Task: estimate the DFT-PBEsol result for cubic Li (Fm-3m, No. 225).
Answer: average volume per atom 20 Å3/atom
When it is measured, the volume is 21.35 Å³/atom (diffraction).

Q: What does PET-OMAD-S (machine-learned potential) give for TiGeSi (Pmc21)?
A: The average volume per atom is 15 Å3/atom.